Computed values

BaAgZn<sub>6</sub> (P4/mmm, no. 123); LDA; density of states within about 0.2 eV of the Fermi energy 0.472 states/eV per atom
MnFe2CoNi (Fmm2), +1% uniaxial strain along [010]; GGA-PBEsol; magnetic moment 1.48 μB per atom
ZrTiIr<sub>4</sub>Cu<sub>2</sub> (P4/mmm, no. 123), external pressure of 6 GPa; GGA-PBEsol; cell volume per atom 13.8 Å³ per atom
Mg2La2Sb2C (I4/mmm); GGA-PBEsol; cell volume per atom 24.3 Å³ per atom
BaTiH<sub>4</sub> (R-3m, no. 166); HSE; cell volume per atom 11.6 Å³ per atom
Mg<sub>3</sub>Pd<sub>4</sub>Ga<sub>2</sub> (P-3m1, no. 164); MACE-MPA-0 (machine-learned potential); cell volume per atom 15.9 Å³ per atom
Gd3TiO (P-4m2), on the lattice of Gd3ZrO; GGA-PBEsol (remark: doubtful); average distance from each atom to its closest neighbor 2.595 Å; avg. NN distance at the Ti site (12 neighbors) 3.392 Å
Ga<sub>2</sub>Al<sub>4</sub>AsBi<sub>5</sub> (P3m1, no. 156), (11-20) biaxial strain, ε = -1%; GGA-PBEsol; energy difference ΔE with respect to the unstrained lattice 1.536 meV/atom; average in-plane stress (σ<sub>xx</sub> + σ<sub>yy</sub>)/2 (tensile > 0) -0.858 GPa
NbN (Fm-3m), on the lattice of HfN; GGA-PBEsol; mean carrier speed at the Fermi energy 8.214 10⁵ m/s; G<sub>Hill</sub> 107.2 GPa; Hill Young's modulus E<sub>H</sub> 279.4 GPa; single-crystal elastic constant C11 486.3 GPa; single-crystal elastic constant C12 111.8 GPa; single-crystal elastic constant C44 72.49 GPa [expt.: unstrained NbN (Fm-3m): shear modulus = 165 GPa (Voigt average of elastic constants measured by neutron scattering), C11 = 608 GPa (295 K, neutron scattering), C12 = 134 GPa (295 K, neutron scattering), C44 = 117 GPa (295 K, neutron scattering); unstrained NbN (cubic, Fm-3m): Young's modulus = 360 GPa (298 K)]
NbRuCo<sub>2</sub> (I4/mmm, no. 139); GGA-PBEsol; density 10.36 g/cm^3; average distance from each atom to its closest neighbor 2.604 Å; unit cell dimension a 3.685 Å; length of lattice vector c 7.363 Å; avg. NN distance at the Nb site (12 neighbors) 2.605 Å
RuPd<sub>2</sub>Pt<sub>6</sub> (Immm, no. 71); r²SCAN (remark: doubtful: the run may have ended in a false, metastable or unconverged electronic or spin state); magnetic moment 0.00 μB per atom
Ir<sub>8</sub>Ni (I4/mmm, no. 139); GFN1-xTB (tight binding) (remark: without LO-TO splitting); top zone-centre optical mode 155 cm^-1
Zr<sub>2</sub>MnIn (P4/mmm, no. 123); GGA-PBEsol; single-crystal elastic constant C11 224.2 GPa; single-crystal elastic constant C12 63.42 GPa; single-crystal elastic constant C13 103.6 GPa; single-crystal elastic constant C33 123.2 GPa; Voigt-Reuss-Hill Poisson ratio ν<sub>VRH</sub> 0.359; v<sub>L</sub> (polycrystal) 4.653 km s⁻¹
Ag2CdSiO4 (I-4); GGA-PBEsol; density of states within about 0.2 eV of the Fermi energy 0.052 states/eV per atom
KRbCd<sub>2</sub>Ru<sub>2</sub>Cl<sub>12</sub> (C2, no. 5); HSE; magnetic moment 0.11 μB per atom
RuPN (P2<sub>1</sub>/c, no. 14); r²SCAN (remark: doubtful); ΔE<sub>f</sub> -0.19 eV atom⁻¹